Computed values

As measured, BiKS2 (R-3m) has a band gap of 1.55 eV (powder, diffuse reflectance). With PBE0@PBE, we obtain for α-NaFeO2-type BiKS2 a computed electronic band gap of 2.75 eV.